{"formula": "Ti5Ni7 (10-10) surface", "sg": "P-3m1", "case": "film thickness 12.4 Å", "xc": "r²SCAN", "surface energy [J/m2]": 2.29}
{"formula": "MgSc5Ir4", "sg": "P4/mmm", "xc": "r²SCAN", "volume [Å³/atom]": 18.4}
{"formula": "YCuBC", "sg": "P4/nmm", "case": "cobalt substituting for copper (CoCu), 1 out of 8", "xc": "LDA", "density of states within about 0.4 eV of the Fermi level [states/eV per atom]": 0.312}
{"formula": "Sc2Ga3AlN6", "sg": "C2/m", "xc": "PBEsol", "calculated smallest direct gap [eV]": 1.745}
{"formula": "wurtzite aluminum nitride", "case": "selenium substituting for nitrogen (SeN), 1 out of 24", "xc": "PET-OMat-S (machine-learned potential)", "substitution energy [eV]": 3.88}
{"formula": "pyrite PdN2", "sg": "Pa-3", "xc": "mBEEF", "remark": "doubtful: it includes the strain energy of another functional's geometry", "formation energy [eV/atom]": 0.47}
{"formula": "Ta2WMo2Si3", "sg": "C2/c", "case": "neutral Si vacancy (next to 4 Mo, 2 Si and 4 Ta), 32-atom cell, from the pure elements", "xc": "PBEsol", "formation energy [eV]": 2.91}
{"formula": "Ti3Co2Al3", "sg": "P-62m", "xc": "EAM (force field)", "remark": "doubtful: it relaxed to a cell whose proportions differ from the given one's by over 8%", "elastic constant C44 [GPa]": 39.61, "Poisson's ratio (Hill average)": 0.349, "longitudinal speed of sound in a polycrystal [km/s]": 5.300, "transverse speed of sound in a polycrystal [km/s]": 2.552, "elastic Debye temperature [K]": 336.9}
{"formula": "Nb3VMo2Si4", "sg": "Amm2", "xc": "PBEsol", "volume [Å³/atom]": 14.7}
{"formula": "Fe4CoNi7", "sg": "P-1", "case": "neutral iron-on-nickel antisite (FeNi) (site 4 of 4), 24 atoms/cell", "xc": "r²SCAN", "density of states within about 0.4 eV of the Fermi level [states/eV per atom]": 0.719, "spin polarisation near the Fermi level [%]": -62.37, "net spin moment of the cell [μB]": 38.91, "largest spin moment on one atom [μB]": 3.050}
{"formula": "ScMnFe4", "sg": "F-43m", "case": "neutral scandium-on-iron antisite (ScFe), 24 atoms/cell", "xc": "PBEsol", "density of states within about 0.4 eV of the Fermi level [states/eV per atom]": 1.091, "spin polarisation near the Fermi level [%]": 24.29, "net spin moment of the cell [μB]": 33.41, "largest spin moment on one atom [μB]": 3.169}
{"formula": "Zr6PtGe2", "sg": "P31m", "case": "neutral platinum-on-germanium antisite (PtGe), vs. pure elements, 27 atoms/cell", "xc": "HSE06", "remark": "doubtful: it includes the strain energy of another functional's geometry", "formation energy [eV]": 0.48}
{"formula": "Cd3Zn4O7", "sg": "Cm", "case": "Ni substituting for Zn (site 4 of 4), 1 in 8", "xc": "r²SCAN", "calculated gap between filled and empty levels [eV]": 0.000}
{"formula": "InGa2P2Sb (010) surface", "sg": "Imm2", "case": "film thickness 8.2 Å", "xc": "r²SCAN", "electron affinity [eV]": 4.02}
{"formula": "ScPd3Au3 (0001) surface", "sg": "R-3", "case": "film thickness 9.3 Å", "xc": "PET-MAD-S 1.6 (machine-learned potential)", "surface energy [J/m2]": 1.16}
{"formula": "Ti6NO", "sg": "R-3", "case": "neutral vacant nitrogen site (VN), 32 atoms/cell", "xc": "rMS-RPBEl", "density of states within about 0.4 eV of the Fermi level [states/eV per atom]": 0.695}
{"formula": "HfPdGa", "sg": "P-62c", "xc": "MGGAC", "density of states within about 0.4 eV of the Fermi level [states/eV per atom]": 0.395}
{"formula": "Rb2TcF6", "sg": "P-3m1", "xc": "r²SCAN", "lattice constant a [Å]": 5.954, "lattice constant c [Å]": 4.757, "expt.": "a = 5.949, c = 4.759 Å (200 K, diffraction)"}
{"formula": "BaSrAg2Sn12", "sg": "I4/mmm", "xc": "r²SCAN", "calculated band gap [eV]": 0.00}
{"formula": "CaAlGeO4F", "sg": "C2/c", "xc": "HSE06", "mean distance from Ge to its 4 nearest neighbours [Å]": 1.751}
{"formula": "Mg2Al3InTe8", "sg": "Pm", "xc": "PET-OMAD-S (machine-learned potential)", "volume [Å³/atom]": 32.3}
{"formula": "Cs4CdHgTe4", "sg": "I222", "xc": "LAK", "remark": "doubtful: it includes the strain energy of another functional's geometry", "energy of mixing from Cs2CdTe2 and Cs2HgTe2 in the Ibam structure [meV/atom]": 0.610}
{"formula": "Y3RuGa3Ge2", "sg": "P-62m", "xc": "PET-OMAD-S (machine-learned potential)", "shear modulus (Hill average) [GPa]": 59.24, "Young's modulus (Hill average) [GPa]": 145.7, "elastic constant C11 [GPa]": 144.3, "elastic constant C12 [GPa]": 43.80, "elastic constant C13 [GPa]": 67.12, "elastic constant C33 [GPa]": 173.5}
{"formula": "dolerophanite (Cu2SO5)", "xc": "HSE06", "remark": "doubtful", "calculated widest gap near the Fermi level [eV]": 3.050}
{"formula": "Heusler TaCo2Al", "case": "tungsten substituting for cobalt (WCo), 1 out of 16", "xc": "PBEsol", "density of states within about 0.4 eV of the Fermi level [states/eV per atom]": 0.570, "spin polarisation near the Fermi level [%]": 7.84, "net spin moment of the cell [μB]": 12.54, "largest spin moment on one atom [μB]": 1.014}
{"formula": "CoPtCu4", "sg": "P-3m1", "xc": "HSE06", "density of states within about 0.2 eV of the Fermi level [states/eV per atom]": 0.296, "spin polarisation near the Fermi level [%]": -19.37, "largest spin moment on one atom [μB]": 2.150}
{"formula": "Al5Se8", "case": "(001)-oriented film, thickness of about 10 Å, with substitution of the outermost Se by S", "xc": "PBEsol", "work function [eV]": 5.57}
{"formula": "AcCdAsO", "sg": "P4/nmm", "xc": "PBEsol", "mean electron effective mass [m_e]": 0.13}
{"formula": "AgTeSe4 (110) surface", "sg": "P2/c", "case": "film thickness 7.9 Å", "xc": "PBEsol", "mean distance to the nearest neighbour [Å]": 2.461, "distance between the film's outermost nuclei [Å]": 6.000, "shortest distance between two atoms [Å]": 2.350}
{"formula": "Cd4Hg3Te7", "sg": "Imm2", "case": "neutral vacant cadmium site (VCd) (site 3 of 4), 28 atoms/cell", "xc": "HSE06", "calculated widest gap near the Fermi level [eV]": 0.704, "calculated gap between filled and empty levels [eV]": 0.000}
{"formula": "NiBi4 (100) surface", "sg": "P4/nbm", "case": "film thickness 6.5 Å", "xc": "PBEsol", "work function [eV]": 3.94}
{"formula": "MgAl2O4", "sg": "Cmcm", "case": "Au substituting for Mg, 1 in 10", "xc": "PBEsol", "calculated widest gap near the Fermi level [eV]": 2.468, "calculated gap between filled and empty levels [eV]": 0.595}